| Crystal | Symmetry | Case | Method | Remark | Theoretical band-gap energy [eV] | experimental value |
|---|---|---|---|---|---|---|
| Al2GaInP4 | P-42m | +1.6% uniaxial strain along [001] | PBEsol | - | 1.4 | - |
| LaN3W | P2_1/m | - | DD-RSH-CAM | - | 3.0 | LaN3W (R3c): band gap = 1.2 eV (powder) |
| CoGa5Zr | P4/mmm | - | HSE06 | - | 0.0 | - |
| CdSe3TeZn3 | P3m1 | +1.5% uniaxial strain along [11-20], other dimensions held | optPBE-vdW | - | 0.0 | - |
| Li3N | Pm-3m | +2% uniaxial strain along [001] | HSE06 | - | 1.6 | unstrained Li3N (P6/mmm): band gap = 2.2 eV (300 K) |
| MoSnO4 | P213 | +1.5% biaxial strain in the (001) plane | HSE06 | - | 4.0 | - |
| Se2Te | C2 | +1.6% uniaxial strain along [010] | optB86b-vdW | doubtful: it relaxed to a cell whose proportions differ from the given one's by over 8% | 0.3 | - |
| Hg3Se2Te | Imm2 | on the lattice of Cd3Se2Te | MN15-L | - | 0.0 | - |